According to r2SCAN+rVV10, P2TeSe6 (R3) has a single-crystal elastic constant C15 of -4.8 GPa. At the r²SCAN level, Mg4Rh2Ag (R-3m) shows a B0 of 82 GPa. At the r²SCAN level, calcium nitride hydride (Fd-3m) shows an average Ca Bader charge of 1.41 e, an average N Bader charge of -2.01 e and an average H Bader charge of -0.81 e. According to r2SCAN+rVV10, Fr6H5I (C2/m) has a volume of 38.1 Å³/atom. According to r2SCAN + spin-orbit coupling, C10H8I3N2Sb (P-1) has a valence-band spin-splitting energy of 0.00 meV, a valence-band spin-splitting constant of 0.00 eV Å, a magnitude of the conduction-band spin splitting of 0.00 meV and a conduction-band spin-splitting coefficient α of 0.00 eV Å. At the r²SCAN level, Zr2Pt3Al5 (Cmc21) shows an average Bader volume of Zr of 14.6 Å³, an average Bader volume of Pt of 33.3 Å³ and an average Bader volume of Al of 8.0 Å³. At the r2SCAN+U shifted to the HSE06 gap level, BaCaCrF7 (P21/c) shows a real part of the refractive index at 589 nm with the electric field 23° off the a axis of 1.52, a refractive index along the b axis at 589 nm of 1.53 and a 589 nm refractive index for polarization 25° off the c-axis of 1.54. At the r²SCAN level, BaMg2ZnGa (I4mm) shows an unscreened Drude plasma energy of 4.28 eV, a lowest of the three principal unscreened plasma energies of 3.74 eV, an energy of the lowest plasmon mode of 10.48 eV, a plasmonic FOM (−Re ε/Im ε) at 633 nm of 0.36, a solar absorptance of an opaque sample of 38 % and a fraction of daylight transmitted by a 10-nm-thick film of 26 %. At the r²SCAN level, Li3Ag5F8 (R-3m) shows a ΔHf of -1.84 eV per atom. According to r²SCAN, Y4SbAsS2 (P2/m) has a D(EF) of 0.34 per eV per atom. At the r²SCAN level, Pd2PtGe4 (C2/m) shows a DOS at the Fermi level (SOC included) of 0.34 per eV per atom. At the HSE level, C9H11N3O2S (P-1) shows a calculated smallest direct band-gap energy Eg,dir of 3.31 eV and a calculated Eg (with SOC) of 3.27 eV. According to r²SCAN, Ba2Fe4CP3 (Amm2) has a largest local spin moment inside an integration sphere of 2.11 μ_B and a min E(other magnetic orders) − min E(altermagnetic orders) of -49 meV per magnetic atom. At the HSE level, Ni2(SeO3)F2 (Pnma) shows a calculated smallest direct band-gap energy Eg,dir of 5.01 eV. According to r2SCAN+rVV10, Ca3La2YTe6 (C2/m) has a ΔHf of -1.80 eV per atom. At the r2SCAN+U level, Pu7AsCl12 (R-3) shows a ΔHf of -2.17 eV per atom. According to r²SCAN, Ca3Mg2In (Cmmm) has an average Bader volume of Ca of 17.2 Å³, an average Bader volume of Mg of 39.2 Å³ and an average Bader volume of In of 50.0 Å³. According to r²SCAN, HfTiMnFe (P4mm) has a Fe-site Vzz of 0.27 ×10²¹ V/m² and an EFG asymmetry parameter η at the Fe site of 0.00. According to r2SCAN + spin-orbit coupling, Na5CuO4 (P4/nmm) has a r2SCAN-calculated gap including spin-orbit effects of 0.86 eV. According to r2SCAN+U, V2WO6 (P42/mnm) (remark: One compound that might be among its lowest competing phases, W25O73 (from the Materials Project, space group P2/c, with 196 atoms in its primitive cell), went uncalculated, so the energy above the hull may be too low) has an energy above hull (E_hull) of 0.0 meV per atom. According to r2SCAN + spin-orbit coupling, FrRbO2 (C2/c) has a valence-band spin-splitting energy of 0.00 meV, a valence-band spin-splitting constant of 0.00 eV Å, a magnitude of the conduction-band spin splitting of 0.00 meV and a conduction-band spin-splitting coefficient α of 0.00 eV Å. At the r²SCAN level, La3TiIn12 (P4/mmm) shows an indium 5s occupation number per atom of 1.1, an In 5s-band center vs. EF (occupied states) of -5.22 eV, an indium 5p occupation number per atom of 1.9 and an In 5p-band center vs. EF (occupied states) of -2.80 eV. According to r2SCAN+rVV10, Rb3Sb2Br9 (P-3m1) has an energy above hull (E_hull) of 14 meV per atom, a cohesive energy of the solid of 2.80 eV per atom, a mass density of 4.07 g/cm^3 and a formation enthalpy with spin-orbit coupling of -1.268 eV per atom. At the r2SCAN+rVV10 level, Au2(Se6)(AsF6)2 (P-1) shows a B/G of 2.78, a longitudinal elastic wave velocity (vl) of 2.79 km/s, a vt of 1.38 km/s, a vm of 1.55 km/s, a θD of 179 K and a minimum lattice thermal conductivity of 0.47 W/m·K.